Simulation summary

Within DFT-r2SCAN, Cs4Te3SeS2 (P1, #1) is found to have an ε∞ (r2SCAN) of 5.66.
CsRb2Hf3Ge3TaO16 (Cm, #8) was studied in PBE0, where its theoretical min. direct gap equals 6.03 eV, its ρ equals 4.49 g/cm3 and its energy relative to competing phases equals 15 meV/atom.
Cu2CdPtO4 (C2/m, #12) was studied in r2SCAN+rVV10, where its atomic volume equals 13 Å³ per atom.
Ag3Ge2Si3P6 (I-43m, #217) (temperature: 300) was studied in Boltzmann equation in PET-MAD, on a structure that the potential relaxed and DFT didn't, where its MLIP-BTE average phonon linewidth normalized by frequency at 300 K equals 10.20 %.
Within DFT-r2SCAN, the (11-1) surface of Te5S (C2) is found to have a surface energy σ of 0.1 J/m².
Ti2Mo2CN3 (P63/mmc) (spin-orbit: if heavy) was studied in anisotropic Eliashberg theory in r2SCAN, where its superconducting transition temperature from anisotropic Eliashberg theory in r2SCAN, including any correction for spin-orbit coupling equals 2.5 K.
FeSbO4 (Cmmm) was studied in r2SCAN+U, quasi-harmonic to first order, where its r2SCAN+U mean linear CTE at 300 K equals 4.9 ×10⁻⁶ K⁻¹, its mean linear thermal expansion coefficient from 300 to 1000 K calculated with r2SCAN+U equals 6.4 ×10⁻⁶ K⁻¹, its r2SCAN+U Grüneisen parameter γ at 300 K equals 1.03, its αK_T at 300 K from r²SCAN+U equals 2.80 MPa/K, its axial thermal expansivity αa at 300 K using r2SCAN with a Hubbard U correction equals 2.9 ×10⁻⁶ K⁻¹ and its coefficient of linear thermal expansion in the b direction at 300 K calculated with r2SCAN+U equals 7.6 ×10⁻⁶ K⁻¹.
Within r2SCAN+U, of the electrons alone, at long wavelengths, WO3 (R3, #146) is found to have a n_max − n_min of 0.012 and an index of refraction (n) of 2.081. In experiments on WO3 (P21/c), the size of the birefringence is 0.42 (single crystal, 298 K, maximum birefringence, modified Chaulnes method) and the refractive index is 2.3.
Within at 0 K, the Pockels tensor, In3AlF6 (R-3) is found to have a max. clamped EO coefficient rij of 0.00 pm/V, a maximum ratio of clamped n³r to the dielectric constant in the field direction of 0.00 pm/V and a maximum clamped electro-optic figure of merit n³r of 0.0 pm/V.
ordered Na0.5Li0.5C6 (Immm, #71) was studied in DFT-r2SCAN, where its electrical resistivity due to phonon scattering at 300 K in the direction of highest conductivity, calculated with r²SCAN equals 3.34 micro-ohm cm, its resistivity anisotropy ρ_max/ρ_min (r2SCAN) equals 12.32, its phonon-limited resistivity at 77 K from the Ziman formula (r2SCAN) equals 0.34 micro-ohm cm, its temperature coefficient of the phonon-limited resistivity at 300 K in r2SCAN equals 0.681 % per K, its Drude mean free time of electrons at 300 K from the r2SCAN functional equals 33.4 fs and its r2SCAN plasma frequency equals 5.50 eV.
Within DFT-r2SCAN, Ti2Nb3Co4CuGe5 (C2, #5) is found to have a ρ of 7.58 g/cm3, an energy relative to competing phases of 18 meV/atom and a cohesive energy Ec of 5.22 eV atom⁻¹.
La2NiZnP4 (I-42d) was studied in DFT-r2SCAN, where its atomic volume equals 19 Å³ per atom.
Within DFT-r2SCAN, Mo2B (Fddd, #70) is found to have an atomic volume of 12 Å³ per atom. Experimentally, Mo2B (I4/mcm) has a volume of 12.15 Å³/atom (diffraction).
(SOF3)(BF4) (R3m, #160) was studied in r2SCAN+rVV10, where its atomic volume equals 12 Å³ per atom.
Within DFT-PBEsol, HfZrWC3 (P3m1, #156) is found to have a net magnetic moment μ of 0.0 μ_B/atom.
Within Boltzmann equation in the hybrid HSE06, V2O3F (Cmcm, #63) (remark: without scattering by spins) is found to have a HSE06 anisotropy ratio (max/min) of the lattice thermal conductivity at 300 K of 2, a phonon thermal conductivity κph at 300 K in the direction of poorest heat conduction, calculated with HSE06 of 12.31 W/m-K and a HSE06-BTE ⟨κl⟩ at 300 K of 19.46 W/m-K.